PBE gives PbCdI4 (No. 123) (remark: without LO-TO splitting) a highest-frequency Γ mode without LO–TO splitting of 101 1/cm.
SevenNet-0 (machine-learned potential) predicts that In2GeHfO7 (No. 8) (remark: without LO-TO splitting) has a highest-frequency Γ mode without LO–TO splitting of 909 1/cm.
PBE+D3(BJ) predicts that Al4Te3 (R-3m) (remark: without LO-TO splitting) has a highest-frequency Γ mode without LO–TO splitting of 289 1/cm.
PET-OMat-S (machine-learned potential) predicts that ScBi2FeO6 (No. 146) (biaxially strained by +1.5% in the (0001) plane) (remark: not the ground state; without LO-TO splitting) has a highest-frequency Γ mode without LO–TO splitting of 613 1/cm.
PBEsol gives Bi2ScAlO6 (No. 187) (remark: without LO-TO splitting) a highest-frequency Γ mode without LO–TO splitting of 789 1/cm.
GFN1-xTB (tight binding) gives WZ AlAs (+1.5% axial strain in the [1-100] direction) (remark: without LO-TO splitting) a highest-frequency Γ mode without LO–TO splitting of 343 1/cm. In the lab, unstrained AlAs (zinc blende, F-43m) shows a highest zone-centre phonon of 363 cm⁻¹ (Raman).
PET-OMat-S (machine-learned potential) predicts that Nb2CIn MAX phase (No. 194) (remark: without LO-TO splitting) has a highest-frequency Γ mode without LO–TO splitting of 623 1/cm.
MACE-MPA-0 (machine-learned potential) predicts that zinc-blende BP (F-43m) (-3% biaxial strain in the (001) plane) (remark: without LO-TO splitting) has a highest-frequency Γ mode without LO–TO splitting of 517 1/cm. When unstrained BP (zinc blende, F-43m) is measured, the highest zone-centre phonon is 794 cm⁻¹ (300 K, Raman scattering).
PBE gives Sn3SeTe2 (No. 164) (biaxially strained by -0.75% in the (0001) plane) (remark: without LO-TO splitting) a highest-frequency Γ mode without LO–TO splitting of 138 1/cm.
GFN1-xTB (tight binding) predicts that In5NAs4 (I-4m2) (remark: without LO-TO splitting) has a highest-frequency Γ mode without LO–TO splitting of 366 1/cm.
MACE-MPA-0 (machine-learned potential) gives MnNi2Cu (Cmmm) (remark: not the ground state; without LO-TO splitting) a highest-frequency Γ mode without LO–TO splitting of 263 1/cm.
PET-MAD-S 1.6+D3(BJ) (machine-learned potential) gives CaMgZn4As4 (No. 10) (remark: without LO-TO splitting) a highest-frequency Γ mode without LO–TO splitting of 234 1/cm.
PBEsol predicts that C (No. 227) (remark: without LO-TO splitting) has a highest-frequency Γ mode without LO–TO splitting of 1307 1/cm. In the lab, C (Fd-3m) shows a highest zone-centre phonon of 1332.3 cm⁻¹ (diamond, Raman).
PET-OMat-S+D3(BJ) (machine-learned potential) gives NaInSe2 (No. 166) (+2.4% axial strain in the [1-100] direction) (remark: without LO-TO splitting) a highest-frequency Γ mode without LO–TO splitting of 202 1/cm.
LDA predicts that SC16 GaAs (Pa-3) (at 4 GPa) (remark: doubtful; without LO-TO splitting) has a highest-frequency Γ mode without LO–TO splitting of 281 1/cm. As measured, GaAs (F-43m) at ambient pressure has a highest zone-centre phonon of 267.5 cm⁻¹ (zone-centre TO phonon).
PBEsol predicts that Tl3AsS3 (No. 160) (biaxially strained by +2% in the (11-20) plane) (remark: without LO-TO splitting) has a highest-frequency Γ mode without LO–TO splitting of 342 1/cm. Measurements on unstrained Tl3AsS3 (R3m) find a highest zone-centre phonon of 357 cm⁻¹ (powder, 77 K, infrared absorption).